PBEsol predicts that the (001) surface of LiBiF4 (I41/a) (11.2 Å film) has an electron affinity χ of 3.34 eV. HSE06 predicts that a V_N (q = 0) center in Ti4BN2 (Cmcm, orthorhombic) (supercell of 42 atoms) has a density of states within about 0.4 eV of the Fermi energy of 0.326 states/eV per atom. r²SCAN predicts that BaAuSb (P63/mmc) has an a-axis lattice constant of 4.800 Å and a c-axis length of 9.418 Å. In the lab, it shows a = 4.746, c = 9.298 Å (diffraction). PBEsol predicts that a Cu_Ni center in NiAl7 (Fm-3m, cubic) (substitution level 1/4) has a density of states within about 0.4 eV of the Fermi energy of 0.412 states/eV per atom. vdW-DF-cx gives a Pt_Ni center (14-fold site) in dinickel germanide (P63/mmc, hexagonal) (substitution level 1/24) (remark: doubtful: it includes the strain energy of another functional's geometry) a substitution energy E_sub of 0.11 eV. HSE12s gives an In_Au center in AuCu2Zn (I4/mmm, tetragonal) (substitution level 1/8) a density of states within about 0.4 eV of the Fermi energy of 0.242 states/eV per atom. MACE-MPA-0 (machine-learned potential) predicts that the (0 1 0) surface plane of Cd3HgS3Se (Cm, monoclinic) (4.2 Å slab) has a surface energy of 0.18 J/m^2. r2SCAN+rVV10 gives a V_O (q = 0) center in InSb2O4Br (P4/mmm, tetragonal) (supercell of 32 atoms) (remark: doubtful) a calculated largest eigenvalue gap in the neighborhood of the Fermi level of 0.742 eV. PBEsol+SOC gives the (0001) surface of CrIr3 (P63/mmc) (4.3 Å film) a total magnetic moment per atom of 0.44 μB/atom. r²SCAN gives a Ni_Zn center (next to 4 Ge and 8 Pt) in MgPt4Zn2Ge (P4/mmm, tetragonal) (12.5% Ni-doped) a density of states within about 0.4 eV of the Fermi energy of 0.263 states/eV per atom. r2SCAN+rVV10 predicts that the (0 1 0) surface plane of beta-sodium gallate (7.2 Å slab) has a calculated Eg^dir of 2.986 eV. r²SCAN predicts that Ge5C3 (I-42m, tetragonal) has a θD from the mean sound velocity of 600.8 K. HSE12 predicts that the (11-20) surface of Sr2Zn2GeSn (P-6m2) (4.5 Å film) has a calculated band-gap energy of 0.88 eV. PBEsol gives AgTeO3 (P21/m, monoclinic) a calculated largest eigenvalue gap in the neighborhood of the Fermi level of 1.219 eV and a calculated HOMO-LUMO energy gap ΔEHL of 1.219 eV. r²SCAN gives Sn3SiO8 (Immm) a compression modulus of 221 GPa. r²SCAN predicts that Y7Pd2S2 (Imm2, orthorhombic) has an a-axis lattice constant of 3.846 Å, a b lattice parameter of 15.10 Å, a c-axis length of 9.379 Å, a mass density of 5.484 g cm⁻³, a nearest-neighbor distance averaged over all atoms of 2.868 Å and a smallest interatomic separation of 2.825 Å. r²SCAN gives an Au_Ta center in orthorhombic lanthanum tantalate (substitution level 1/4) a substitution energy E_sub of 11.99 eV. PBEsol predicts that CuI2Cl (P21/m, monoclinic) has a polycrystalline transverse sound velocity of 1.417 km s⁻¹ and a θD from the mean sound velocity of 152.5 K. PBEsol predicts that the (1 1 0) surface plane of Fr2ScInCl6 (Fm-3m, cubic) (7.7 Å slab) has a calculated band-gap energy of 3.42 eV. r²SCAN predicts that the (1 1 0) surface plane of V3Mn2Co (P4/mmm, tetragonal) (8.1 Å slab) (remark: doubtful) has a total magnetic moment per atom of 0.26 μB/atom. MACE-MPA-0 (machine-learned potential) predicts that Na3LiMn2Br4Cl4 (Pm, monoclinic) has a compression modulus of 18 GPa. r²SCAN predicts that Li3CuCl4 (R3m, rhombohedral) has an average volume per atom of 20.0 A^3/atom. PBEsol predicts that Y5RhPd4 (P4/mmm) has a compression modulus of 104 GPa. PBEsol predicts that the (1 0 0) surface plane of Sb4Se3Te3 (Immm, orthorhombic) (8.5 Å slab) has a surface energy of 0.29 J/m^2.